We ran r2SCAN, of the electrons alone, at long wavelengths on Li4LuSc3C2O4 (space group R-3m) and found that its birefringence Δn is 1.017 and its refractive index is 2.854.

We ran r2SCAN, of the electrons alone, at long wavelengths on Sr4BeAl7O3(BO3)8F (space group R3) and found that its birefringence Δn is 0.077 and its refractive index is 1.536.

We ran r2SCANh, of the electrons alone, at long wavelengths on NdPaO4 (space group R-3m) and found that its birefringence Δn is 0.020 and its refractive index is 2.158.

We ran r2SCANh, of the electrons alone, at long wavelengths on CuAlAs2 (space group P-421m) and found that its birefringence Δn is 0.010 and its refractive index is 3.462.

We ran r2SCANh, of the electrons alone, at long wavelengths on LiNb3O5F6 (space group C2/c) and found that its birefringence Δn is 0.489 and its refractive index is 1.833.

When PTO (PbTiO3) (space group P4_122) is calculated with HSE06, of the electrons alone, at long wavelengths, the birefringence Δn is 0.025 and the refractive index is 2.482. Experiment gives PbTiO3 (P4mm) a refractive index of 2.6977 (at 589 nm).

We ran r2SCAN, of the electrons alone, at long wavelengths on c-indium(III) oxide and found that its birefringence Δn is 0.000 and its refractive index is 2.078. When it is measured, the refractive index is 2.08 (cubic, Tl2O3 type, at 589.3 nm).

We ran r2SCAN, of the electrons alone, at long wavelengths on Zn8(NH2)8ClF7 (space group P1) and found that its birefringence Δn is 0.047 and its refractive index is 1.536.

When Ca4FeAl5Si6O24(OH)2 (space group Pm) is calculated with HSE06, on the structure from r2SCAN+U, of the electrons alone, at long wavelengths, the birefringence Δn is 0.008 and the refractive index is 1.714.

We ran r2SCANh, of the electrons alone, at long wavelengths on Li5Nb5WO18 (space group P3) and found that its birefringence Δn is 0.056 and its refractive index is 2.201.

When Ca2Zr7O16 (space group P-1) is calculated with r2SCAN, of the electrons alone, at long wavelengths, the birefringence Δn is 0.030 and the refractive index is 2.136.

When LiAlW2O8 (space group Cm) is calculated with r2SCAN+U, of the electrons alone, at long wavelengths, the birefringence Δn is 0.264 and the refractive index is 2.005.

We ran PBE0, of the electrons alone, at long wavelengths on Ba2LuTaO6 (space group Fm-3m) and found that its birefringence Δn is 0.000 and its refractive index is 2.020.

We ran r2SCAN, of the electrons alone, at long wavelengths on WO2(SeO3) (space group P2_1/m) and found that its birefringence Δn is 0.235 and its refractive index is 2.066.

When SrLaZrTaO4N2 (space group P21) is calculated with HSE06, of the electrons alone, at long wavelengths, the birefringence Δn is 0.050 and the refractive index is 2.336.

We ran HSEsol, of the electrons alone, at long wavelengths on NaCaBr5 (space group Pnma) and found that its birefringence Δn is 0.834 and its refractive index is 1.893.

We ran r2SCAN, of the electrons alone, at long wavelengths on K2Mg3Te4 (space group P1) and found that its birefringence Δn is 0.139 and its refractive index is 2.139.

We ran r2SCAN, of the electrons alone, at long wavelengths on Cd2Hf7O16 (space group R-3) and found that its birefringence Δn is 0.021 and its refractive index is 2.122.

When Bi2O2(TeO3) (space group Aem2) is calculated with r2SCAN, of the electrons alone, at long wavelengths, the birefringence Δn is 0.065 and the refractive index is 2.269. Experimentally, it has a refractive index of 2.46 (smirnite, at 589 nm, greatest principal value).

We ran HSE06, on the structure from r2SCAN+U, of the electrons alone, at long wavelengths on FeScF5 (space group C2/c) and found that its birefringence Δn is 0.021 and its refractive index is 1.504.

When CaZnTaN3 (space group Cc) is calculated with HSE06, of the electrons alone, at long wavelengths, the birefringence Δn is 0.076 and the refractive index is 2.286.

We ran r2SCAN, of the electrons alone, at long wavelengths on LiBa3Nb2O5(BO3)2F (space group Amm2) and found that its birefringence Δn is 0.120 and its refractive index is 1.939.

We ran HSE06, on the structure from r2SCAN+U, of the electrons alone, at long wavelengths on MgV2O4 (space group I4_1/a) and found that its birefringence Δn is 0.059 and its refractive index is 2.039.

We ran B3LYP, of the electrons alone, at long wavelengths on Ti2SnO6 (space group C2/m) and found that its birefringence Δn is 0.393 and its refractive index is 2.163.

We ran PBE0, of the electrons alone, at long wavelengths on anatase hafnia and found that its birefringence Δn is 0.006 and its refractive index is 1.899. Measurements on HfO2 (phase not stated) find a refractive index of 1.95 (infrared).

When MnSi4P5 (space group P1) is calculated with r2SCAN, of the electrons alone, at long wavelengths, the birefringence Δn is 0.512 and the refractive index is 4.304.

When magnesium molybdate (MgMoO4) (space group P-1) is calculated with r2SCAN, of the electrons alone, at long wavelengths, the birefringence Δn is 0.052 and the refractive index is 1.597. Measurements on MgMoO4 (C2/m) find a refractive index of 1.84 (powder, at 589 nm, greatest principal value, grain immersion in white light).

When CaMgMn2O4 (space group Pc) is calculated with HSE06, on the structure from r2SCAN, of the electrons alone, at long wavelengths, the birefringence Δn is 0.014 and the refractive index is 1.849.

We ran HSE06, of the electrons alone, at long wavelengths on molybdenum(VI) oxide (MoO3) (space group P6_3) and found that its birefringence Δn is 0.134 and its refractive index is 2.214. In the lab, MoO3 (Pnma) shows a refractive index of 2.3.

We ran r2SCAN, of the electrons alone, at long wavelengths on Rb2ZrAs2 (space group Ibam) and found that its birefringence Δn is 1.006 and its refractive index is 2.452.

We ran HSE06, of the electrons alone, at long wavelengths on Ti3O4(TeO3)2 (space group P-1) and found that its birefringence Δn is 0.224 and its refractive index is 2.277.

We ran r2SCAN+U, of the electrons alone, at long wavelengths on NaCu3Ti2O6 (space group C2/m) and found that its birefringence Δn is 0.059 and its refractive index is 2.424.